Calculated properties

Task: estimate the r2SCAN+U result for HfVO4 [C2/m, #12].
Answer: bulk elastic modulus 152 GPa

Task: estimate the DFT-r2SCAN result for the (0001) surface of Li2Mg3Si2 [R-3m].
Answer: work function Φ 2.9 eV

Q: What does DFT-r2SCAN give for the (101) surface plane of LiMnH3 [Pmmn, #59]?
A: The specific surface energy is 0.6 J m⁻².

Q: What does DFT-r2SCAN give for LaCo2H6 [Cmmm, #65]?
A: The bulk elastic modulus is 97 GPa.

Q: What does DFT-r2SCAN give for the (100) surface plane of Hf3V2Ga6 [Pmmn, #59]?
A: The specific surface energy is 1.9 J m⁻².

Task: estimate the r2SCAN+rVV10 result for the (100) surface of K2CuP [Cmcm].
Answer: specific surface energy 0.4 J m⁻²

Task: estimate the DFT-r2SCAN result for the (100) surface plane of Sr2P2Se6 [P21/c, #14].
Answer: specific surface energy 0.2 J m⁻²

Q: What does DFT-r2SCAN give for TiFeGe [P-62m, #189]?
A: The shear modulus is 79 GPa and the Young's modulus E is 200 GPa.

Task: estimate the DFT-r2SCAN result for Ni4Sb [I4/m].
Answer: cell volume per atom 12 Å3/atom

Task: estimate the derived from r2SCAN and from the RPA on formation and cohesion (on r2SCAN's orbitals) result for Ti2ZnN [P63/mmc, #194].
Answer: random-phase approximation energy of formation relative to the DFT value 0.108 eV atom⁻¹

Q: What does r2SCAN+rVV10 give for the (130) surface plane of Tl4SeI2 [Cmce, #64] (remark: perhaps lowered by a distortion)?
A: The specific surface energy is 0.2 J m⁻².

Task: estimate the DFT-r2SCAN result for Hf2CuN [Cmcm, #63].
Answer: calculated density 12.55 g/cm³, formation energy ΔEcp relative to the most competing phases 44 meV atom⁻¹, cohesion energy 6.40 eV atom⁻¹ and N(EF) 0.35 per eV per atom

Q: What does PBEsol+DMFT at 600 K with a fixed double counting, paramagnetic give for Fe3Se8 [R-3]?
A: The DMFT bandgap Eg in the PM phase is 0.0 eV, the correlation-induced mass enhancement calculated with DMFT is 2.06, the linear specific-heat coefficient γ (DMFT, per f.u.) is 49.2 mJ/(mol K²), the max. local √⟨m_z²⟩ (DMFT) is 1.73 μB and the largest long-lived local moment along one axis in paramagnetic DMFT is 0.76 μB.

Q: What does DFT-r2SCAN give for SrLu2O4 [Pnma, #62]?
A: The bulk elastic modulus is 136 GPa.

Task: estimate the DFT-r2SCAN result for Mg4Pt2Ag [Immm] (no spin).
Answer: cell volume per atom 17 Å3/atom

Task: estimate the PBEsol+DMFT at 600 K, paramagnetic result for CoCrO4 [Cmcm, #63].
Answer: max. local √⟨m_z²⟩ (DMFT) 2.84 μB, largest long-lived local moment along one axis in paramagnetic DMFT 2.79 μB and DMFT band gap in the paramagnetic phase 1.45 eV

Q: What does r2SCAN+DMFT at 600 K with a fixed double counting give for Mn6Co5Ge [Cmmm, #65]?
A: The magnetic-ion contribution to the states at the poorer edge of the DMFT gap (0 if there is no gap or a wide band sets it) is 0.00 % and the average long-lived magnetic moment of the Mn atoms from DMFT is 3.12 μB.

Task: estimate the DFT-HSE06 result for KGe2N3 [Cmc21, #36].
Answer: computed min. direct gap 3.25 eV

Task: estimate the DFT-r2SCAN result for the (100) surface of MgPd3P2 [C2/m].
Answer: specific surface energy 0.9 J m⁻²

Task: estimate the DFT-r2SCAN result for the (012) surface of Ti4GeSi7 [I212121].
Answer: work function Φ 4.3 eV

Q: What does HSE06, with r2SCAN's spin-orbit correction give for Sr5Bi2Te2S6 [P-3m1]?
A: The computed bandgap of the PV cell absorber is 0.69 eV.

Q: What does DFT-r2SCAN give for NaCl-type CdSe?
A: The formation enthalpy is -0.7 eV atom⁻¹.
Experimentally, CdSe (α, P63mc) has a formation enthalpy of -143.8 kJ/mol, or -0.7452 eV/atom (298.15 K, second law evaluation, transpiration vapour pressure).

Q: What does DFT-r2SCAN give for Sc2FeRh5B2 [P4/mbm, #127]?
A: The net spin moment is 0.5 Bohr magnetons per atom.
Experiment gives it a saturation moment per atom of 0.33 μB (ordered Ti3Co5B2 type, maximum measured value).

Task: estimate the DFT-r2SCAN result for irarsite (IrAsS) [P213, #198].
Answer: shear modulus 123 GPa and Young's modulus E 301 GPa

Task: estimate the DFT-r2SCAN result for the (100) surface of FeRh6B3 [Cm].
Answer: specific surface energy 2.1 J m⁻²

Task: estimate the a learned potential, at 300 K with vibrations, on a structure that the potential relaxed and DFT didn't result for AgZn2GaSe4 [I-42m, #121].
Answer: mean atomic volume at T = 300 K from a machine-learned force field with lattice vibrations 23.52 Å3/atom

Task: estimate the DFT-r2SCAN result for Bi6NbO12 [R-3, #148].
Answer: bulk elastic modulus 76 GPa

Q: What does DFT-r2SCAN give for tetragonal PdS?
A: The computed min. direct gap is 0.30 eV.
Experimentally, it has a band gap of 1.6 eV (approximate, n-type).

Task: estimate the r2SCAN+rVV10 result for Ba2NiZn [R3m, #160].
Answer: shear modulus 6 GPa and Young's modulus E 17 GPa

Q: What does DFT-r2SCAN give for MnGa2 [P4/mmm]?
A: The computed band gap is 0.0 eV.

Task: estimate the DFT-r2SCAN result for the (100) surface plane of FeCo5Ga2 [I4/mmm, #139].
Answer: specific surface energy 1.9 J m⁻²

Q: What does DFT-r2SCAN give for Ca2InN [Cmcm, #63]?
A: The cell volume per atom is 22 Å3/atom.
Experimentally, it has a volume of 22.16 Å³/atom (diffraction).